MnPd6Sb (space group P4/mmm, no. 123) was studied in DFT-r2SCAN, where its mean atomic volume equals 16 Å³/atom.
Rb3TcN3 (space group P2_1/c, no. 14) was studied in DFT-r2SCAN, where its mean atomic volume equals 22 Å³/atom.
Within DFT-r2SCAN, NaSr5Tl6 (space group Immm) is found to have a mean atomic volume of 32 Å³/atom.
CaPd2Ge2 (space group I4/mmm, no. 139) was studied in DFT-r2SCAN, where its mean atomic volume equals 19 Å³/atom.
Fe3Ga3Si2 (space group P-1, no. 2) was studied in DFT-r2SCAN, where its mean atomic volume equals 13 Å³/atom.
Zr2CuAl5 (space group P4/mmm, no. 123) was studied in DFT-r2SCAN, where its mean atomic volume equals 17 Å³/atom.
Within DFT-r2SCAN, ZnBeGe2N4 (space group Pc, no. 7) is found to have a mean atomic volume of 10 Å³/atom.
Within r²SCAN+D4, TiGe16Si15S48 (space group P1, no. 1) is found to have a mean atomic volume of 23 Å³/atom.
Within DFT-r2SCAN, ScAl7Ti8N16 (space group P-1, no. 2) is found to have a mean atomic volume of 9 Å³/atom.
Within r²SCAN+rVV10, Rb2(SeH)I (space group P21/m) is found to have a mean atomic volume of 36 Å³/atom.
Within r²SCAN+U+rVV10, double perovskite NiMnSc2O6 is found to have a mean atomic volume of 10 Å³/atom.
Sr8O7(O2) (space group Immm, no. 71) (nonmagnetic calculation) was studied in r²SCAN+U, where its mean atomic volume equals 17 Å³/atom.
VTe4 (space group P4/mcc, no. 124) was studied in r²SCAN+rVV10, where its mean atomic volume equals 29 Å³/atom.
RbNaPbO3 (space group C2/c, no. 15) was studied in DFT-r2SCAN, where its mean atomic volume equals 17 Å³/atom.
Within DFT-r2SCAN, Co2Sn13 (space group P-1, no. 2) is found to have a mean atomic volume of 26 Å³/atom.
Mg2ZnO3 (space group Cmc21) was studied in DFT-r2SCAN, where its mean atomic volume equals 12 Å³/atom.
Sr3CaTi4O12 (space group Pm) was studied in DFT-HSE06, where its mean atomic volume equals 12 Å³/atom.
PbZr4S8 (space group R-3m, no. 166) was studied in DFT-r2SCAN, where its mean atomic volume equals 25 Å³/atom.
Li2Mn3I8 (space group R-3m) was studied in r²SCAN+rVV10, where its mean atomic volume equals 31 Å³/atom.
Th3Sn (space group Pm-3m, no. 221) was studied in DFT-r2SCAN, where its mean atomic volume equals 30 Å³/atom.
Within DFT-r2SCAN, PrTiSbO6 (space group P312, no. 149) is found to have a mean atomic volume of 13 Å³/atom.
SbB15Se16 (space group Cm, no. 8) (nonmagnetic calculation) was studied in r²SCAN+D4, where its mean atomic volume equals 17 Å³/atom.
3R-CuRhO2 was studied in r²SCAN+U, where its mean atomic volume equals 12 Å³/atom. In experiments on CuRhO2 (R-3m), the volume is 11.71 Å³/atom (diffraction).
Within DFT-r2SCAN, KAgCO3 (potassium silver carbonate) (space group Ibca, no. 73) is found to have a mean atomic volume of 14 Å³/atom. Measurements on KAgCO3 (Ibca) find a volume of 14.58 Å³/atom (293 K, diffraction).